Computed values

Pb2CdSn3S6 in C2/m was studied in optB88-vdW, where its formation energy equals -0.6 eV per atom. Zr2As (zirconium arsenide) in P-62m was studied in PET-MAD-S 1.6 (machine-learned potential), where its shear modulus (Hill average) equals 57.14 GPa, its Young's modulus (Hill average) equals 147.9 GPa, its elastic constant C11 equals 196.7 GPa, its elastic constant C12 equals 81.62 GPa, its elastic constant C13 equals 89.55 GPa and its elastic constant C33 equals 166.3 GPa. Ag3PS4 in P-43m (+1.5% biaxial strain in the (111) plane) was studied in PET-MAD-S 1.6 (machine-learned potential), where its volume equals 22 Å³ per atom. In experiments on unstrained Ag3PS4 (Pmn21), the volume is 21.32 Å³/atom (diffraction). Within r2SCAN, SnZrSi2O7 in C2 (on the lattice of SnZrGe2O7) is found to have a lowest optical phonon at the zone centre (negative if imaginary) of -42.62 cm⁻¹.